compound; symmetry; case; observed; functional; remark; average volume per atom [Å³ per atom]
Cd3Hg3S4Te2; P3m1; -; -; MACE-MPA-0 (machine-learned potential); -; 30.0
alpha-tin(II) oxide; P4/nmm; -1.2% [110] uniaxial strain; unstrained SnO (P4/nmm): volume 18.13 Å³/atom (296 K, diffraction); HSE06+D3(BJ); -; 16.4
CeIrAl4Si2; P4/mmm; -; -; rVV10; -; 18.2
TiCuB; P-3m1; -; -; r2SCAN; -; 11.6
LaBi2O4Cl; P4/mmm; biaxial ε_∥ = -0.5%, (001) plane; -; CHGNet 0.3.0 (machine-learned potential); -; 18.3
Hf2ZrTiN4; C2/m; +1.5% biaxial strain in the (100) plane; -; PBEsol; -; 11.2
Ca2PdIrIn; Pnma; -; -; PET-OMat-S (machine-learned potential); -; 22.9
LuScTe2; P-3m1; -; -; rMS-RPBEl; doubtful: the cell isn't fully relaxed; 26.4
C12H14MnN4O14; P-1; at 1 GPa; C12H14MnN4O14 (P-1) at ambient pressure: volume 9.99 Å³/atom (297 K, diffraction); rVV10; doubtful; 9.0
In2ZnN; Cmcm; -; -; r2SCAN; -; 16.9
Ga3Al3N5P; Pmm2; -; -; SevenNet-0 (machine-learned potential); -; 12.6
In5Al3P4Sb4; R3m; biaxial ε_∥ = -0.8%, (0001) plane; -; PET-OMat-S+D3(BJ) (machine-learned potential); -; 27.5
AlSiO3; P-31m; biaxial ε_∥ = +1.5%, (0001) plane; -; r2SCAN-L; -; 10.9
tetrafluorogermane (GeF4); C2/c; -; GeF4 (I-43m): volume 16.50 Å³/atom (diffraction); rev-vdW-DF2; -; 15.0
FeNbF6; Fm-3m; 1.5 GPa; FeNbF6 (R-3) at ambient pressure: volume 14.92 Å³/atom (diffraction); PBEsol; -; 15.7
ordered Sr0.25Ca0.75Po; Pm-3m; biaxial ε_∥ = +0.5%, (110) plane; -; HSE06; -; 36.6